Computed values

beta-RbCrCl3; LDA (remark: not the ground state); magnetization M 0.80 μB/atom
PtCu2Al [#216], (110) facet, 4.2 Å film; PBEsol (remark: doubtful); density of states within about 0.2 eV of the Fermi energy 0.395 states/eV per atom
V3Ru3Ga2 [#160], (11-20) facet, 8.4 Å film; HSE06; density of states within about 0.2 eV of the Fermi energy 0.360 states/eV per atom
CsHgBiF6 [P312], (11-20) surface, 12.5 Å film; HSE12+SOC; electron affinity 2.37 eV
RuO3 [#182], (11-20) facet, 7.1 Å film; HSE06; calculated energy gap 0.00 eV
PdSe6I2 [#2], isolated sheet, 1 layer; r2SCAN+D3(BJ)-ATM; hole effective mass (harmonic mean over directions) 1.044 m_e
MnCu2Ga [#225], (110) facet, 4.1 Å film; HSE06; magnetization M 1.15 μB/atom
Ag2SeO3 [#14]; HSE06; calculated widest DOS gap near the Fermi level EF 3.431 eV; calculated gap between the highest occupied and lowest unoccupied levels 3.431 eV; vs measured: band gap 3.72 eV (powder, diffuse reflectance)